Simulation summary

PET-MAD-S 1.6 (machine-learned potential) predicts that PbSn4Te5 (space group I4/mmm) (+3% uniaxial strain along [100]) has a mean atomic volume of 33.4 A^3/atom. PBEsol gives trigonal SnCoCuBi (space group P3m1) (cell parameters taken from AuCuCoSn) a DOS within ~0.2 eV of EF of 0.520 states/eV per atom, an average electron speed at the Fermi level of 5.740 10⁵ m/s, an orientationally averaged unscreened plasma frequency of 5.486 eV, an intraband plasma energy for polarisation parallel to the basal plane of 6.153 eV, a c-axis unscreened plasma energy of 3.819 eV and a direction-averaged ρλ of 10.54 10⁻¹⁶ Ω m². PBEsol predicts that a nanosheet of BiSbI6 has a computed Eg of 2.29 eV. r2SCAN+rVV10 gives Sn5MgS6 (space group P4mm) a density of 4.488 g/cm³, an average nearest-neighbor distance of 2.645 angstrom, a lattice parameter along the a axis of 4.865 angstrom, a lattice parameter c of 12.67 angstrom and an average S-site bond length (4 nearest neighbors) of 2.675 angstrom. PBE gives trigonal GaInAgCuO4 (space group P3m1) a DOS(EF) of 0.049 states/eV per atom. revTPSS gives cubic Pt3La3Sb4 (space group I-43d) (remark: doubtful: it includes the strain energy of another functional's geometry) an E_f of -1.08 eV/atom. r2SCAN gives trigonal Nb3TiC2N2 (space group P3m1) (+1% equibiaxial strain in (0001)) a DOS within ~0.4 eV of EF of 0.480 states/eV per atom, a strain energy per atom of 4.299 meV/atom and a direction-averaged in-plane stress σip (positive for tension) of 6.366 GPa. r2SCAN predicts that orthorhombic IrNb (space group Pmma) has an E_f of -0.58 eV/atom. PBE gives monoclinic ZnFePBr (space group Pm) (under biaxial strain of +1.6% in the (100) plane, other dimensions fixed) a magnetic moment of 0.00 μB per atom. PBE gives tetragonal Bi2O2Se (space group I4/mmm) a lowest zone-centre optic mode frequency (negative when imaginary) of 24.69 cm^-1. LDA predicts that monoclinic Mg5PbS3Se3 (space group Cm) (at p = 8 GPa) has a computed smallest direct gap of 1.817 eV. GFN1-xTB (tight binding) predicts that hexagonal ordered NbS0.5Se1.5 (space group P-6m2) (+1.5% equibiaxial strain in (0001)) has a mean atomic volume of 17.6 A^3/atom. r2SCAN+rVV10 predicts that orthorhombic Al2KRbH8 (space group Cmmm) (remark: without LO-TO splitting) has a top zone-centre optical mode of 1840 cm^-1. PBE predicts that monoclinic Zn4Cu (space group C2/m) has a DOS within ~0.2 eV of EF of 0.179 states/eV per atom. EAM (force field) predicts that rhombohedral Fe3Pd2 (space group R-3m) has a mean atomic volume of 13.1 A^3/atom. PBEsol gives chalcopyrite AlCuSe2 (+3% equibiaxial strain in (001)) (remark: doubtful) a static dielectric constant ε0 of 10.4. In the lab, unstrained AlCuSe2 (I-42d) shows a static permittivity of 8.28 (in the basal plane, polarised infrared reflectivity).